Computed values

intermetallic CaMn₂Bi₂ (No. 164)
functional: r²SCANh
calculated widest gap near the Fermi level: 1.062 eV
calculated gap between filled and empty levels: 1.062 eV
largest spin moment on one atom: 4.559 μB
lab value: ordered moment 3.85 μB (trigonal CaAl2Si2-type, for Mn, neutron diffraction)

tantalum iron boride TaFeB₄ (No. 191), neutral vacancy on the boron sublattice, 24-atom cell
functional: r2SCAN meta-GGA
density of states within about 0.4 eV of the Fermi level: 0.407 states/eV per atom

(110)-oriented intermetallic HfNb₂Mo surface (No. 123), 4.6 Å film
functional: r²SCAN+SOC
density of states within about 0.2 eV of the Fermi level: 1.218 states/eV per atom

(010)-oriented La₅PAs₄ surface (No. 71), 12.2 Å film
functional: vdW-DF3-opt1
density of states within about 0.2 eV of the Fermi level: 0.050 states/eV per atom

Ag₃SF₂ (No. 71)
functional: r2SCAN meta-GGA
formation energy: -0.85 eV per atom

strontium palladium antimonide SrPdSb (No. 109), sodium at the strontium position, 1 in 10
functional: vdW-DF-cx
remark: doubtful: it includes the strain energy of another functional's geometry
substitution energy: 2.15 eV

yttrium germanide Y₅Ge₃ (No. 193), magnesium at the germanium position, 1 in 12
functional: r²SCAN+D3(BJ)-ATM
density of states within about 0.4 eV of the Fermi level: 0.621 states/eV per atom

intermetallic Ag₃Cu₄ (No. 166)
functional: vdW-DF2
density of states within about 0.4 eV of the Fermi level: 0.277 states/eV per atom